First-principles data

Within r²SCAN, Al3 Mn2 Si2 (space group Cm, No. 8) is found to have a volume of 13.2 Å^3/atom.
Within r²SCAN, Pb1 S2 Y4 (space group Cmcm, No. 63) is found to have a volume of 25.3 Å^3/atom.
Within r²SCAN, Cd4Te3Se (space group Pmm2) is found to have a volume of 33.5 Å^3/atom.
Within r2SCAN+U, V9O22 (space group P-1) is found to have a volume of 12.3 Å^3/atom.
Within HSE06, O4 Pb1 Sr2 (space group Pbam, No. 55) is found to have a volume of 15.6 Å^3/atom. As measured, O4 Pb1 Sr2 (Pbam) has a volume of 15.47 Å³/atom (diffraction).
Ge1 Se2 Sr1 (space group Pmc2_1, No. 26) was studied in HSE06, where its volume equals 26.2 Å^3/atom.
Within r²SCAN, ScNi4Zn (space group F-43m) is found to have a volume of 12.5 Å^3/atom.
Ca6Pb5 (space group Ibam) was studied in r2SCAN+rVV10, where its volume equals 31.2 Å^3/atom.